Calculated properties

When electrons in AgBi2S3Cl (space group P21/m) is calculated with HSE06 with spin–orbit coupling, the highest power factor over relaxation time (300 K) is 4.9 ×10¹⁰ W/(m K² s), the highest power factor over relaxation time (600 K) is 13 ×10¹⁰ W/(m K² s) and the highest power factor over relaxation time (900 K) is 20 ×10¹⁰ W/(m K² s).
We ran r2SCAN on Sn₂IF₃ (space group Cmcm) (remark: has imaginary modes) and found that its electronic permittivity is 4.57, its refractive index is 2.14, its birefringence is 0.240, its reflectance below the gap is 0.132, its electronic polarisability is 17.9 Å³ per formula unit and its highest polar longitudinal frequency is 420 cm-1.
When Hf₂ON₂ (space group I4/mmm) is calculated with r2SCAN, the electronic permittivity is 4.94, the ionic permittivity is 7.19, the refractive index is 2.22, the birefringence is 0.372, the reflectance below the gap is 0.144 and the electronic polarisability is 11.7 Å³ per formula unit.
When K₂Pt(NO₂)₃Cl₃ (space group P2₁/m) is calculated with r2SCAN (remark: without LO-TO splitting), the highest zone-center phonon frequency is 1571 cm-1.
When DyVO4 (space group I41/a) is calculated with r2SCAN, the static dielectric constant is 15.3.
We ran r2SCAN+rVV10 on Y₂TeSe₂ (space group Immm) and found that its formation energy is -2.01 eV/atom.
We ran r2SCAN on Li8PbO6 (space group R-3) (at 300 K) and found that its lattice thermal conductivity (a) is 3.8 W/(m K), its lattice thermal conductivity (b) is 3.8 W/(m K) and its lattice thermal conductivity (c) is 4.0 W/(m K).
We ran r2SCAN on Na7Al(CO3)2(HCO3)2F4 (space group P-1) and found that its highest polar longitudinal frequency is 2727 cm-1.
When Sr₂Ca₃Sb₄ (space group P2₁/c) (for T = 600 K) is calculated with r2SCAN+rVV10, the lattice thermal conductivity (a) is 0.46 W/(m K), the lattice thermal conductivity (b) is 0.49 W/(m K) and the lattice thermal conductivity (c) is 0.48 W/(m K).
When mobile electrons in RbCd(CO₃)F (space group P-6m2) is calculated with HSE06 with spin–orbit coupling, the Seebeck coefficient at 300 K (doping 1e+18 per cm³) is -387 μV/K, the Seebeck coefficient at 300 K (doping 1e+19 per cm³) is -198 μV/K and the Seebeck coefficient at 300 K (doping 1e+20 per cm³) is -60 μV/K.
We ran r2SCAN+U on BiMnSnO₆ (space group Pc) (remark: has imaginary modes; may be too low, without LO-TO splitting) and found that its highest phonon frequency is 713 cm-1.
When CsDyMo2O8 (space group P2/c) is calculated with r2SCAN, the volume is 16.1 Å³/atom.
We ran r2SCAN+U on BaVAs₂O₈ (space group P2₁/c) and found that its rms displacement at 298 K (Ba, a) is 0.128 Å, its rms displacement at 298 K (Ba, b) is 0.114 Å, its rms displacement at 298 K (Ba, c) is 0.105 Å, its rms displacement at 298 K (V, a) is 0.091 Å, its rms displacement at 298 K (V, b) is 0.083 Å and its rms displacement at 298 K (V, c) is 0.087 Å.
We ran HSE06 with spin–orbit coupling on electrons in CaSn4Te5 (space group I4/mmm) and found that its Seebeck coefficient at 600 K (doping 1e+18 per cm³) is -164 μV/K, its Seebeck coefficient at 600 K (doping 1e+19 per cm³) is -277 μV/K, its Seebeck coefficient at 600 K (doping 1e+20 per cm³) is -150 μV/K and its Seebeck coefficient at 600 K (doping 1e+21 per cm³) is -84 μV/K.
When ZnScCrO₄ (space group Imma) is calculated with r2SCAN+U, the highest phonon frequency is 687 cm-1, the highest longitudinal phonon frequency at gamma is 674 cm-1, the mean phonon frequency is 378 cm-1, the Debye temperature of the mean phonon frequency is 724 K, the widest phonon gap is 0 cm-1 and the zero point energy is 70.2 meV/atom.
We ran r2SCAN+U on AgNiInF6 (space group P-31c) and found that its highest phonon frequency is 491 cm-1, its highest longitudinal phonon frequency at gamma is 491 cm-1, its mean phonon frequency is 247 cm-1, its Debye temperature of the mean phonon frequency is 473 K, its widest phonon gap is 52 cm-1 and its zero point energy is 45.9 meV/atom.
We ran r2SCAN and PBEsol+U on Zn₄MnSe₄S (space group Imm2) and found that its largest shear thickness coupling k2 is 0.2 %, its largest clamped film e31f is 0.07 C/m² and its largest harvesting figure is 0.06 GPa.
When AgGaSnSe4 (space group I-4) is calculated with r2SCAN+rVV10 and r2SCAN, the mean longitudinal polar phonon is 23 meV.
We ran r2SCAN on monoclinic Sr₂ScSbO₆ and found that its rms displacement along one axis at 0 K (Sr) is 0.041 Å, its rms displacement along one axis at 0 K (Sc) is 0.038 Å, its rms displacement along one axis at 0 K (Sb) is 0.027 Å and its rms displacement along one axis at 0 K (O) is 0.059 Å.
When electrons in Cd5ZnO6 (space group C2/m) is calculated with HSE06 with spin–orbit coupling, the Seebeck coefficient at 300 K (doping 1e+18 per cm³) is -271 μV/K, the Seebeck coefficient at 300 K (doping 1e+19 per cm³) is -105 μV/K and the Seebeck coefficient at 300 K (doping 1e+20 per cm³) is -27 μV/K.
When Pd5AgP (space group P4/mmm) is calculated with r2SCAN, the plasma energy is 5.0 eV, the root mean square Fermi speed is 0.62 ×10⁶ m/s, the coupling weighted logarithmic mean phonon energy is 14 meV, the coupling weighted root mean square phonon energy is 19 meV, the lambda times mean square phonon energy is 75 meV² and the phonon energy below which half of lambda lies is 14 meV.
We ran r2SCAN+U and HSE06 on CoF₂ (space group P4₂/mnm) and found that its electronic permittivity is 2.41, its ionic permittivity is 3.39, its refractive index is 1.55, its birefringence is 0.025, its reflectance below the gap is 0.047 and its electronic polarisability is 2.67 Å³ per formula unit. When it is measured, the electronic permittivity is 2.25 (rutile, single crystal, in the basal plane, 300 K, infrared reflectivity) and the refractive index is 1.524 (at 589 nm, middle principal value).
When free holes in Li₂MgSi (space group P-43m) is calculated with r2SCAN with spin–orbit coupling (remark: The undoped crystal's own electrons and holes change the coefficient by 10 μV/K or more up to 10¹⁹ per cm³ at 600 K and up to 10²⁰ at 900 K, and the second set's often at heavier doping and lower temperature too. Those values hang on the gap, and on giving electrons and holes the same relaxation time. r2SCAN usually makes a gap too narrow. HSE06 gives these bands a gap of 0.49 eV), the Seebeck coefficient at 900 K (doping 1e+18 per cm³) is 94 μV/K, the Seebeck coefficient at 900 K (doping 1e+19 per cm³) is 145 μV/K, the Seebeck coefficient at 900 K (doping 1e+20 per cm³) is 274 μV/K and the Seebeck coefficient at 900 K (doping 1e+21 per cm³) is 126 μV/K.
We ran r2SCAN on purple plague (AuAl₂) (for T = 300 K) and found that its median free path (heat carriers) is 75 nm, its median speed (heat carriers) is 2.1 km/s and its median lifetime (heat carriers) is 42 ps.